First-principles data

Task: estimate the BEEF-vdW, with its ensemble's spread result for Ti4O7 (P-1).
Answer: formation enthalpy -2.98 eV atom⁻¹
Experimentally, Ti4O7 (P-1) has a formation enthalpy of -3389.6 kJ/mol (298 K).

Q: What does rev-vdW-DF2 give for CsCl-type CoTi?
A: The bulk modulus B_0 is 171 GPa.
In experiments on it, the bulk modulus is 154 GPa.

Q: What does PBE give for spinel HgIn2S4?
A: The V/N is 24.1 Å³/atom.
Experiment gives it a volume of 22.57 Å³/atom (diffraction).

Task: estimate the vdW-DF3-opt2 result for zircon-type LuO4P (I4_1/amd).
Answer: V/N 11.6 Å³/atom
As measured, it has a volume of 11.40 Å³/atom (diffraction).

Task: estimate the LDA result for cubic O3Y2.
Answer: V/N 14.3 Å³/atom
As measured, O3Y2 (Ia-3) has a volume of 14.90 Å³/atom (295 K, diffraction).

Task: estimate the SCAN result for CuNb3O8 (P2_1/c).
Answer: a-axis lattice constant 7.510 Å, cell parameter along the b axis 5.040 Å, lattice parameter c 15.282 Å and lattice angle β 107.35 deg
Measurements on it find a = 7.536 Å (powder X-ray diffraction, on the paper's own axes).

Q: What does B3LYP give for In6S7 (P2_1/m)?
A: The V/N is 25.2 Å³/atom.
In the lab, it shows a volume of 22.86 Å³/atom (diffraction).

Q: What does PBE+D3 give for EuGa2Se4 (Fddd)?
A: The a-axis lattice constant is 12.758 Å, the cell parameter along the b axis is 21.100 Å and the lattice parameter c is 21.255 Å.
Measurements on it find a = 12.736, b = 21.336, c = 21.579 Å (diffraction, on the paper's own axes).

Q: What does r2SCAN with its own U and V give for CdI2-type I2Mn (on the r2SCAN+U+rVV10 structure)?
A: The μ_spin(Mn) is 4.70 Bohr magnetons.
As measured, it has an ordered moment of 4.6 μB (trigonal, for Mn, 1.3 K).

Q: What does r2SCAN+rVV10 give for CaWO4 (I41/a) (remark: the highest of several in any direction)?
A: The ω_LO(Γ) is 907 cm-1.

Task: estimate the r2SCAN result for zircon-type O4VYb.
Answer: a-axis lattice constant 7.039 Å and lattice parameter c 6.226 Å
As measured, it has a = 7.034, c = 6.243 Å (tetragonal).

Q: What does BLYP give for GdPd (Cmcm)?
A: The formation enthalpy is -1.00 eV atom⁻¹.
Measurements on it find a formation enthalpy of -165 kJ/mol (298 K, high temperature calorimetry).

Q: What does BLYP give for FeLaO3 perovskite (Pnma)?
A: The V/N is 12.9 Å³/atom.
In experiments on it, the volume is 12.10 Å³/atom (50 K, diffraction).

Task: estimate the r2SCANh result for I2Mo (Cmce).
Answer: V/N 37.8 Å³/atom
Measurements on I2Mo (Cmce) find a volume of 34.64 Å³/atom (diffraction).

Task: estimate the HSE06, corrected for spin-orbit coupling result for tetragonal STl (I4/mcm).
Answer: calculated band gap 1.40 eV
As measured, it has a band gap of 0.9 eV.

Task: estimate the BLYP result for MnO4W (P2/c).
Answer: formation enthalpy -2.12 eV atom⁻¹
Experiment gives MnO4W (P2/c) a formation enthalpy of -1306 kJ/mol (298 K).

Q: What does vdW-DF-cx give for PbSe2Ta (P-6m2)?
A: The longitudinal velocity of sound is 3.18 km s⁻¹, the shear wave velocity is 1.48 km s⁻¹ and the Debye temp. is 142 K.
Experiment gives PbSe2Ta (P-6m2) a Debye temperature of 144 K (single crystal, calorimetric, low-temperature heat capacity).

Task: estimate the revPBE+D3 result for LiSrAlF6 (P-31c).
Answer: aggregate shear modulus 30.0 GPa, effective isotropic Young modulus Y 76.8 GPa, aggregate Poisson's ratio 0.281, stiffness matrix element C11 96.8 GPa, stiffness matrix element C12 35.1 GPa and stiffness matrix element C13 42.1 GPa
In experiments on it, the Young's modulus is 109 GPa (trigonal, 300 K).

Task: estimate the PBE+D3 result for BaSrTi2O6 (Fm-3m).
Answer: a-axis lattice constant 7.906 Å

Task: estimate the RPA result for Cl3In (C2/m) (on the r2SCAN+rVV10 structure).
Answer: formation enthalpy -1.33 eV atom⁻¹
In experiments on Cl3In (C2/m), the formation enthalpy is -128.4 kcal/mol, or -1.392 eV/atom (298 K).

Q: What does r2SCAN give for KLuO8W2 (C2/c)?
A: The V/N is 12.8 Å³/atom.
When it is measured, the volume is 12.78 Å³/atom (293 K, diffraction).

Q: What does PBE give for Ba2InSbSe5 (Cmc21)?
A: The a-axis lattice constant is 4.340 Å, the cell parameter along the b axis is 19.343 Å and the lattice parameter c is 13.302 Å.
Experiment gives Ba2InSbSe5 (Cmc21) a = 4.305, b = 18.968, c = 13.034 Å (153 K, X-ray diffraction, on the paper's own axes).

Q: What does r2SCAN give for PbFCl-type ClLaO?
A: The formation enthalpy is -3.51 eV atom⁻¹.
Measurements on it find a formation enthalpy of -1014 kJ/mol (powder, average of published experimental values).

Q: What does HISS give for Cd2EuP2 (P-3m1) (on the r2SCAN structure)?
A: The calculated band gap is 1.36 eV.
In the lab, Cd2EuP2 (P-3m1) shows a band gap of 1.23 eV (4 K, infrared transmission edge).